DFT results

rock-salt TiN (Fm-3m) / PBEsol / volume: 9 Å³ per atom [observed: volume 9.51 Å³/atom (diffraction)]
rock-salt InN (Fm-3m) / PBEsol / volume: 12 Å³ per atom [observed: InN (P63mc): volume 15.39 Å³/atom (diffraction)]
cubic GeO (germanous oxide) (No. 225) / PBE / volume: 14 Å³ per atom
TiSeO4 (P2/m), at 7.5 GPa / PET-OMat-S (machine-learned potential) / volume: 11 Å³ per atom
tetragonal In$_{5}$PAs$_{4}$ (No. 82) / PET-MAD-S 1.6+D3(BJ) (machine-learned potential) / volume: 27 Å³ per atom
tetragonal SnZnS$_{2}$ (No. 123) / PET-OMAD-S (machine-learned potential) / volume: 18 Å³ per atom
trigonal Au$_{2}$AgIn$_{2}$ (No. 156) / LDA / volume: 19 Å³ per atom
monoclinic ZrPt$_{2}$NiSi$_{4}$ (No. 6) / PBEsol / volume: 15 Å³ per atom
tetragonal NbAs (niobium monoarsenide) (No. 109) / PBEsol / volume: 17 Å³ per atom [observed: volume 17.39 Å³/atom (diffraction)]
BeZn3S4 (P3m1) / PBEsol / volume: 18 Å³ per atom
Cd3F2Br4 (I4/mmm) / PBE / volume: 32 Å³ per atom
monoclinic Nb$_{2}$W$_{2}$Se$_{7}$Te (No. 8), (100) in-plane biaxial strain of +1.5% / PBE+D3(BJ) / volume: 22 Å³ per atom
In3BP2As2 (Pmm2) / PBEsol / volume: 23 Å³ per atom
Ge3Si7 (Imm2), at 6 GPa / PBEsol / volume: 20 Å³ per atom
MnFe2Co (Pmmm), -1.5% uniaxial strain along [100] / MEAM (force field) / volume: 12 Å³ per atom
tetragonal TiZrCN (No. 123) / r²SCAN / volume: 11 Å³ per atom